First-principles data

At the PBEsol level, a neutral O vacancy (V_{O}) in layered LiO2Ti (28-atom supercell) shows a D(E) averaged from about 0.4 eV below to about 0.4 eV above EF of 0.382 states/eV per atom. According to LDA, a (11-20)-oriented surface of AsPtSr [P6_3/mmc, no. 194] (film 8.6 angstroms in thickness) has a D(E) averaged from about 0.4 eV below to about 0.4 eV above EF of 0.692 states/eV per atom. According to PBE, the (11-20) surface of TiWN2 [P-6m2] (4.3 Å film) has a D(E) averaged from about 0.2 eV below to about 0.2 eV above EF of 0.788 states/eV per atom. According to r2SCAN+D3(BJ), AsPTa2 [Pc, no. 7] has a bulk modulus B of 207 GPa. According to PET-OMAD-S+D3(BJ) (machine-learned potential), a neutral S-on-Se antisite (S_{Se}) (site 1 of 2) in Hg6S3Se2Te [P3m1, no. 156] (36-atom supercell, elemental reference states) has an E_form of -0.21 eV. Experiment gives YSb (Fm-3m) a volume of 29.28 Å³/atom (diffraction). At the MACE-MPA-0 (machine-learned potential) level, YSb [Immm] shows a V/N of 30.1 A^3/atom. As measured, Fe2O3 (R-3c) has a band gap of 2.2 eV (hematite, direct). According to AM05, iron sesquioxide [R-3c, no. 167] has a calculated energy band gap of 0.00 eV. According to RPBE, the (010) surface of HfTiSi2 [Pmc21] (15.3 Å film) has a D(E) averaged from about 0.2 eV below to about 0.2 eV above EF of 0.603 states/eV per atom. Measurements on IrBr3 (C2/m) find a formation enthalpy of -33.1 kcal/mol (298 K). According to LDA, iridium tribromide [C2/m, no. 12] (remark: doubtful: it includes the strain energy of another functional's geometry) has a ΔEf of -0.61 eV atom⁻¹. At the PBEsol level, Al4InO12Y3 [R3, no. 146] shows an E_mix (ref. InAlO3 and YAlO3, both R32) of -3.389 meV per atom. According to PBE, a (001) film of HfO2 (about 13 Å thick, with S for the outermost O) has a calculated energy band gap of 2.69 eV. According to revPBE+D3(BJ), a sheet of AsPTe3 has an electron affinity χ of 4.00 eV. At the PBE level, CuPt-ordered AsIn2Sb shows a V/N of 33.0 A^3/atom. At the r2SCAN+D3(BJ)-ATM level, the (11-20) surface of ScInN2 [P3m1] (7.1 Å film) shows an IP of 4.69 eV. At the PET-MAD-S 1.6 (machine-learned potential) level, C2SiTa [R3m, no. 160] (remark: without LO-TO splitting) shows a maximum zone-center phonon frequency (no LO-TO splitting) of 785 cm-1. According to PBEsol, Re18SeN5 [P2] (middle pair) has a D(E) averaged from about 0.4 eV below to about 0.4 eV above EF of 0.439 states/eV per atom. According to PBEsol, As2B11Si [C2/m, no. 12] (dopants close together) (remark: doubtful: the cell, or its vacuum, may be too small for this result) has a pair interaction energy (negative = attractive) of 0.609 eV. Experimentally, Al2O3 (hR10, R-3c) has a band gap of 8.7 eV (ceramic, >99% purity). At the PW91 level, theta-aluminium oxide shows a calculated smallest valence-to-conduction band gap at the same k-point of 4.685 eV. According to PBE, a (11-20)-oriented surface of Hg2MgS2Se [P3m1, no. 156] (film 8.4 angstroms in thickness) has an electron affinity χ of 4.46 eV. According to PET-MAD-S 1.6 (machine-learned potential), a (11-20)-oriented surface of CGeSi2 [P3m1, no. 156] (film 5.1 angstroms in thickness) has a surface energy σ of 0.71 J m-2. At the PBE level, CrMo3N4 [P-6m2, no. 187] (remark: doubtful) shows a lattice parameter a of 2.818 Å, a c-axis lattice parameter of 11.17 Å, a mass density of 8.553 g cm⁻³, a mean distance to the closest neighbouring atom of 2.115 Å and a separation of the closest pair of atoms of 2.058 Å. At the PBEsol level, a neutral Mg vacancy (V_{Mg}) in MgSe3Zn2 [P3m1, no. 156] (24-atom supercell, elemental reference states) shows an E_form of 4.52 eV. According to SevenNet-0 (machine-learned potential), the (110) surface of ScTaGa2As2 [F222] (4.4 Å film) has a surface energy σ of 0.54 J m-2. At the PBE level, BaHfO6PbSr [Pmmm, no. 47] (remark: doubtful: it includes the strain energy of another functional's geometry) shows an E_mix (ref. Ba2HfPbO6 and Sr2HfPbO6, both P4/mmm) of 1.042 meV per atom.